First-principles data

| Crystal | Symmetry | experiment | Functional | Result |
|---|---|---|---|---|
| K4HgAs2 | R-3m | volume 37.93 Å³/atom (diffraction) | HSE06+D3 | volume per atom 35.6 A^3/atom |
| orthorhombic Cd2ZnTe2Se | Cmc21 | - | hybrid DFT (HSE06) | calculated direct band gap 1.75 eV |
| hexagonal Ta5Al3B(10-10) | P63/mcm | - | DFT (r2SCAN) | E_vac − E_F 4.62 eV |
| BaGeTeO6 | P312 | - | hybrid DFT (HSE06) | calculated band gap 5.14 eV |